Calculated properties

[SevenNet-0 (machine-learned potential)] β-V2Mn2O7, [100] axis strained uniaxially by +3%: V/N = 13.6 A^3/atom [expt.: unstrained V2Mn2O7 (C2/m): volume 12.85 Å³/atom (diffraction)]